First-principles data

- SrP4O11 in C2, monoclinic: r2SCAN net magnetization 0.00 μB/atom
- monoclinic sodium cobalt silicate: r2SCAN ρ 3.26 g/cm3, E_hull (compound itself excluded from the hull) 22 meV atom⁻¹, cohesive energy of the solid 5.06 eV per atom
- TiRbI3 in P6_3/mmc, hexagonal: r²SCAN+rVV10 average volume per atom 37.8 A^3/atom [measured: TiRbI3 (P63cm): volume = 38.58 Å³/atom (diffraction)]
- TcMoCl7 in P2_1/c, monoclinic: r²SCAN+U+rVV10 net magnetization 0.00 μB/atom
- CuZrNb2S6 in P63/mcm, no spin: r²SCAN+rVV10 computed band-gap energy 0.00 eV
- Na4Cu3Cr6Se12 in P2/m: r²SCAN+rVV10 ρ 5.36 g/cm3, E_hull (compound itself excluded from the hull) 104 meV atom⁻¹, cohesive energy of the solid 3.67 eV per atom, density of states at the Fermi level 0.17 per eV per atom
- IrSr3N in Cmcm, orthorhombic, ISPIN = 1: r2SCAN ρ 6.32 g/cm3, cohesive energy of the solid 3.80 eV per atom, density of states at the Fermi level 0.22 per eV per atom
- Al2Si2O7 in P-1, no spin: r2SCAN ρ 3.22 g/cm3, cohesive energy of the solid 6.43 eV per atom [measured: Al2Si2O7 (metakaolinite): density = 2.6 g/cm³ (298 K)]
- NiY2Ge2 in C2/m, monoclinic: PBEsol ρ 6.61 g/cm3, density of states at the Fermi level 0.84 per eV per atom
- AgKSe in P-6m2, hexagonal: DD-RSH-CAM with spin-orbit coupling computed band-gap energy 1.30 eV
- Ir2Mg in Fd-3m, cubic: r2SCAN E_form -0.22 eV per atom
- CdNa2GeS4 in Pc, monoclinic: PBE average volume per atom 26.2 A^3/atom